PBEsol+DMFT predicts that CoAsS (cobalt arsenide sulfide) [Pmn2<sub>1</sub>, orthorhombic] (+3.6% shear deformation between [010] and [001]) has a computed E<sub>gap</sub> of 0.00 eV. Experiment gives unstrained CoAsS (cobaltite, Pca21) a band gap of 0.75 eV (298 K).
PBEsol gives TaNi [P4/nmm, tetragonal] (biaxially strained by +0.75% in the (001) plane) a computed E<sub>gap</sub> of 0.00 eV.
HSE06 gives Ga<sub>3</sub>AlAs<sub>3</sub>Sb [R3m, rhombohedral] (+3.6% shear deformation between [0001] and [1-100]) a computed E<sub>gap</sub> of 0.66 eV.
HSE06 predicts that Ni<sub>5</sub>GeGa [P4/mmm, tetragonal] has a computed E<sub>gap</sub> of 0.00 eV.
SCAN predicts that In<sub>3</sub>GaAs<sub>3</sub>Sb [Pm, monoclinic] (+1.5% strain along [001], no Poisson relaxation) has a computed E<sub>gap</sub> of 0.00 eV.
HSE06 predicts that Sr<sub>6</sub>Te<sub>2</sub>S<sub>3</sub>Se [C2, monoclinic] has a computed E<sub>gap</sub> of 2.73 eV.
HSE06 predicts that BaZnF<sub>5</sub> [C2/c, monoclinic] has a computed E<sub>gap</sub> of 0.00 eV.
PBEsol predicts that SbAsBi6 [R3m] has a computed E<sub>gap</sub> of 0.00 eV.
HISS gives NaLiIn2Te4 [I-4] a computed E<sub>gap</sub> of 2.47 eV.
HSE06 gives MgHfSe3 [R-3] a computed E<sub>gap</sub> of 2.04 eV.
AM05+U predicts that MnSbO<sub>2</sub>I [P2<sub>1</sub>/m, monoclinic] (remark: not the ground state) has a computed E<sub>gap</sub> of 2.05 eV.
M11-L predicts that Ga<sub>4</sub>P<sub>2</sub>AsSb [P3m1, trigonal] has a computed E<sub>gap</sub> of 0.00 eV.
HSE06 gives chalcostibite copper antimony disulphide a computed E<sub>gap</sub> of 1.67 eV. In experiments on it, the band gap is 1.4 eV (powder, diffuse reflectance).
GLLB-SC gives wurtzite cadmium monosulfide (+0.75% shear deformation between [0001] and [1-100]) a computed E<sub>gap</sub> of 2.39 eV. Experimentally, unstrained CdS (hexagonal, P63mc) has a band gap of 2.42 eV.
HISS predicts that BaRu [P6<sub>3</sub>/mmc, hexagonal] has a computed E<sub>gap</sub> of 0.00 eV.
HSE06 gives BeCdSn<sub>2</sub>As<sub>4</sub> [I-4, tetragonal] a computed E<sub>gap</sub> of 0.80 eV.